We ran r²SCAN+rVV10 on SiP (Cm) and found that its computed E$_g$ is 0.49 eV. When SiP (Cmc21) is measured, the band gap is 1.71 eV. We ran vdW-DF-C09 on molybdenum mononitride (P6$_3$/mmc) (at 1.5 GPa) and found that its computed E$_g$ is 0.00 eV. As measured, MoN (phase not stated) at ambient pressure has a band gap of 0 eV (a metal, no gap). When ZrSSe (P2$_1$/m) is calculated with DD-r²SCANH, the computed E$_g$ is 1.41 eV. As measured, ZrSSe (P-3m1) has a band gap of 1.46 eV (single crystal, n-type, approximate). When GaPt$_2$Hf$_2$Sb (I-42d) is calculated with HSE06 hybrid DFT, the computed E$_g$ is 1.32 eV. When aluminium antimonate (Cmcm) (on the lattice of AlAsO4) is calculated with HSE06 hybrid DFT, the computed E$_g$ is 3.38 eV. When cubic gallium mononitride (-2.4% biaxial strain in the (001) plane) is calculated with HSE06 hybrid DFT, the computed E$_g$ is 3.09 eV. In experiments on unstrained GaN (zincblende, F-43m), the band gap is 3.3 eV (0 K, direct). When stannite Cu2ZnSiTe4 (I-42m) (+0.75% uniaxial strain along [110]) is calculated with r2SCAN meta-GGA, the computed E$_g$ is 0.44 eV. As measured, unstrained Cu2ZnSiTe4 (tetragonal, I-42m) has a band gap of 1.47 eV. We ran HSE06 hybrid DFT on Co2PdPt5 (I4/mmm) and found that its computed E$_g$ is 0.00 eV.